With PET-MAD-S 1.6 (machine-learned potential), we obtain for Fr8Pd4SbAs3 (space group Imm2) a volume of 37.4 Å³ per atom. With WC, we obtain for antiperovskite SnCa₃O (space group Pm3̄m) a volume of 21.8 Å³ per atom. Measurements on SnCa3O (Pm-3m) find a volume of 22.59 Å³/atom (diffraction).